Calculated properties

crystal  space group  system  functional  remark  result  observed
orthorhombic SrScS₂  Imma, orthorhombic  P1̄ site ordering  DFT-r2SCAN  -  computed bandgap 0.00 eV  -
rhombohedral PtBi₂SnO₆  R3, rhombohedral  -  DFT-HSE06  -  volume per atom 14.3 Å^3/atom  -
CdCuO2  I-42d  -  MS1  doubtful: it includes the strain energy of another functional's geometry  formation energy per atom -0.67 eV/atom  -
hexagonal CuCN  P6mm, hexagonal  fixed AuCN cell  PBEsol+D3(BJ)  doubtful: it relaxed to a cell whose proportions differ from the given one's by over 8%  computed bandgap 0.95 eV  -
trigonal MoPtSe₂Te₂  P3̄m1, trigonal  -  PBEsol+SOC  -  computed bandgap 0.00 eV  -
tetragonal Na₂InH₅  P4/mmm, tetragonal  -  DFT (LDA)  -  volume per atom 13.7 Å^3/atom  -
hexagonal Co₃Ni  P6̄m2, hexagonal  +1% isotropic strain within the (0001) plane  rSCAN  -  N(E) within ~0.2 eV of E_F 0.777 states/eV per atom; mean Fermi speed 3.643 10⁵ m/s; spin polarisation near the Fermi level -67.15 %; maximum spin magnetic moment on a single atom 1.822 μB; strain energy 3.150 meV/atom; average in-plane stress (σ_xx + σ_yy)/2 (tensile > 0) 4.479 GPa  -
C5H5BrClN  Pca21  -  HSE06+D3(BJ)  -  volume per atom 12.4 Å^3/atom  volume = 12.89 Å³/atom (297 K, diffraction)
hexagonal K₂ScInO₄  P6̄m2, hexagonal  -  DFT-HSE06  -  electron effective mass m* 0.49 m0  -
Ba3SrMg4  P4/mmm  +3% uniaxial strain along [001], other dimensions held  SevenNet-l3i5 (machine-learned potential)  -  strain energy 2.038 meV/atom; axial stress under uniaxial loading (tensile positive) 0.482 GPa  -
Sn₂SeTe  -  free-standing 2D crystal, biaxial strain ε_∥ = +2.4%  DFT-PBEsol  -  computed min. direct gap 0.468 eV  -
inverse Heusler Fe2CoSi  F-43m  -  MACE-MPA-0 (machine-learned potential)  -  polycrystalline shear modulus in the Voigt-Reuss-Hill approximation 98.73 GPa; Hill Young's modulus E_H 257.3 GPa; stiffness matrix element C11 295.8 GPa; stiffness matrix element C12 179.2 GPa; stiffness matrix element C44 140.6 GPa; Poisson's ratio (Voigt–Reuss–Hill average) 0.303  -
ZrPtGe  Pnma  -  OFR2  -  N(E) within ~0.4 eV of E_F 0.276 states/eV per atom  -
tetragonal CsK₃Cl₈F₄  I4/mmm, tetragonal  -  DFT-PBEsol  -  volume per atom 25.6 Å^3/atom  -
orthorhombic Ag₅Pd₃Al  Imm2, orthorhombic  -1.2% isotropic strain within the (010) plane  optB88-vdW  -  computed bandgap 0.00 eV  -
eta2-AlCu  -  +2.25% isotropic strain within the (001) plane  DFT-PBEsol  -  volume per atom 14.1 Å^3/atom  unstrained AlCu (C2/m): volume = 14.03 Å³/atom (diffraction)
monoclinic AlAg₂Cu₅  C2/m, monoclinic  -  DFT-r2SCAN  -  N(E) within ~0.2 eV of E_F 0.291 states/eV per atom  -
orthorhombic PdZn  Pmmn, orthorhombic  -  DFT-HSE06  -  formation energy per atom -0.56 eV/atom  -
SrMg3PbN4  Cm  -1.5% uniaxial strain along [001]  DFT-PBEsol  -  strain energy 1.945 meV/atom; axial stress under uniaxial loading (tensile positive) -1.093 GPa  -
trigonal V₂SnS₄Se₂  P3m1, trigonal  -  rev-vdW-DF2  -  magnetic moment 0.13 μ_B/atom  -
SnAu2GeP4  I-42m  -  DFT-HSE06  -  N(E) within ~0.2 eV of E_F 0.289 states/eV per atom  -
monoclinic C₂₆H₁₀F₄S₄  P2₁/c, monoclinic  -  PET-MAD-S 1.6+D3(BJ) (machine-learned potential)  -  volume per atom 11.3 Å^3/atom  volume = 11.46 Å³/atom (113 K, diffraction)
orthorhombic CsAlSe₂  Immm, orthorhombic  at 8 gigapascals  TPSSh  -  computed min. direct gap 3.640 eV; median optical transition energy 7.300 eV  -
hexagonal Zr₄O₂SbS  P6̄m2, hexagonal  -  DFT-PBEsol  -  volume per atom 15.7 Å^3/atom  -
Mg6SnSiNF  F-43m  -  PET-MAD-S 1.6 (machine-learned potential)  -  formation energy per atom -0.80 eV/atom  -
monoclinic Ba₂Sc₂O₅  C2/m, monoclinic  -  TASK  -  computed bandgap 5.16 eV  -
monoclinic CuMoO₄  C2/c, monoclinic  -  vdW-DF  -  N(E) within ~0.4 eV of E_F 0.205 states/eV per atom; spin polarisation near the Fermi level -8.21 %; maximum spin magnetic moment on a single atom 0.504 μB  -
trigonal SrMg₂Te₃  P3̄m1, trigonal  -  PET-OMat-S (machine-learned potential)  -  B_0 41 GPa  -
monoclinic C₈H₁₀  P2₁/c, monoclinic  -  OFR2  doubtful  harmonic average of the effective mass of holes over crystal directions 6.541 m0  -
tetragonal WCu₈  I4/mmm, tetragonal  -  PET-OMat-S (machine-learned potential)  without LO-TO splitting  highest optical phonon frequency at Γ 259 cm^-1  -
monoclinic Mn₃Pd₅  P2/m, monoclinic  -  DFT-HSE06  doubtful: it includes the strain energy of another functional's geometry  formation energy per atom -0.61 eV/atom  -
orthorhombic Fr₈Pd₄Bi₃Sb  Imm2, orthorhombic  -  EV93  -  N(E) within ~0.4 eV of E_F 0.700 states/eV per atom  -